* K2Ru3Rh3P5 (space group #119), (001) surface: r²SCAN+rVV10 surface energy 0.57 J m-2
* Pt2Zn (space group #139), (105) surface: GGA-PBE work function Φ 5.21 eV
* ZrSiS (space group #129): HSE06 hybrid DFT theoretical electronic band gap 0.00 eV [measured: band gap = 0 eV (tetragonal layered, metallic, no gap)]
* ThW2Si2C (space group #123): r2SCAN meta-GGA ρ_calc 11.55 g/cm^3, formation energy with respect to competing phases -39 meV atom⁻¹, cohesive energy of the solid 6.91 eV atom⁻¹, density of states at the Fermi energy 0.40 per eV per atom
* AcMgSi (space group #129): r2SCAN meta-GGA ρ_calc 5.85 g/cm^3, formation energy with respect to competing phases 8 meV atom⁻¹, cohesive energy of the solid 3.81 eV atom⁻¹, density of states at the Fermi energy 0.28 per eV per atom
* Bi2ThO4S (space group R-3m): r²SCAN+rVV10 magnetization M 0.00 μB/atom
* PbTh(PO4)2 (space group #119): r2SCAN meta-GGA magnetization M 0.00 μB/atom
* alpha-Ta5Si3 (space group #140): r²SCAN+rVV10 cell volume per atom 15.7 Å3/atom [measured: volume = 15.44 Å³/atom (diffraction)]
* SrSm2S2F4 (space group #115): r2SCAN meta-GGA E_f -3.61 eV atom⁻¹
* SrC6 (space group #194), (0001) surface: r²SCAN+rVV10 surface energy 0.50 J m-2
* beta-Ga2O3 (space group C2/m): r²SCAN+rVV10 cell volume per atom 10.4 Å3/atom [measured: volume = 10.44 Å³/atom (273 K, diffraction)]
* Cs2Pt3Ge4 (space group #72): HSE06 hybrid DFT theoretical electronic band gap 0.00 eV
* rhombohedral BaCeO3 (space group #167): r2SCAN meta-GGA magnetization M 0.00 μB/atom
* Si: the Si(001) surface with 1 Cl and 2 Ge added, structure 2568c8: our DFT code (PBEsol) net change in energy since the start -0.41 eV
* ordered CuI0.5Br0.5 (space group #129): r²SCAN+D4 cell volume per atom 24.1 Å3/atom
* Ba3Mg6Bi5Sb (space group #156): HSE06 hybrid DFT E_f -0.80 eV atom⁻¹
* SmSCl (space group #59): vdW-DF-cx cell volume per atom 27.4 Å3/atom
* Na2ZnSi2O6 (space group #43), ion: Mn2+: a hybrid's calculation of manganese's light (HSE06 ΔSCF on r²SCAN+U's structure, scaled to measurement) emission energy E_em of Mn²⁺ 2.22 eV
* Ag on the Pd(100) seed (+2% strain, 0.02 ML/s deposition at 300 K): VASP (PBE) on-terrace diffusion activation energy E_a 0.507 eV, migration barrier over a descending step 0.491 eV, log₁₀ of the surface density of islands in 1/cm² 12.37, uncoated seed fraction at a nominal thickness of 1 ML 12.3 %, proportion of atoms substituted into the seed layer by exchange 0.0 %
* C11b Zr2Pd: r2SCAN meta-GGA E_f -0.49 eV atom⁻¹
* InSe: monolayer InSe with 1 F and 2 O added, structure 926420: our DFT code (PBEsol) net change in energy since the start -3.35 eV
* ordered W0.25Mo1.75N3 (space group #5): r2SCAN meta-GGA cell volume per atom 10.0 Å3/atom
* WSe2:Nb ([Nb] = 10^17.6 cm⁻³, growth temperature 650 °C, anion share 0.3): VASP (PBEsol with hybrid band edges) base-10 logarithm of the hole concentration per cm³ 17.12, supersaturation Δμ -1.05 eV
* BaLa2CdO5 (space group I4/mcm): r2SCAN meta-GGA ρ_calc 6.83 g/cm^3, formation energy with respect to competing phases 52 meV atom⁻¹, cohesive energy of the solid 5.70 eV atom⁻¹
* LuSbO4 (space group #13): HSE06 hybrid DFT theoretical electronic band gap 4.37 eV
* BaInGeH (space group P-3m1), (10-12) surface: r²SCAN+rVV10 surface energy 0.74 J m-2
* NdCuO2 (space group #194): GGA-PBEsol static ε_r 12.2
* Zn-ZIF with Cl at the 2-position and H at the 4- and 5-positions of the linker: our DFT code (PBE-D4) bulk modulus under uniform strain 8.35 GPa, optical refractive index 1.354, zero-frequency dielectric constant 2.08
* Sr4CoNbO8 (space group #65): r²SCAN+U E_f -2.90 eV atom⁻¹
* MoS2 doped to 10^19.5 cm⁻³ with niobium, grown at 1000 °C in 10^−3.5 bar of hydrogen with the anion chemical potential a fraction 0.3 of the way from the anion-poor to the anion-rich limit, and subsequently annealed at 425 °C: VASP (PBEsol) (remark: hydrogen from H2 or its compound with the anion, whichever gives it the lower chemical potential; in holes, at the solubility limit) log10 doping limit (cm⁻³) 20.58
* CuGaO2 with 10^18.5 lithium dopant atoms per cubic centimetre, synthesized at 900 °C with the anion share set to 0.54 and the copper share to 1: VASP (PBEsol with hybrid band edges) log10 of the compensating charge density in cm⁻³ 17.64
* BaMgPt (space group #62), (102) surface: r2SCAN meta-GGA surface energy 0.60 J m-2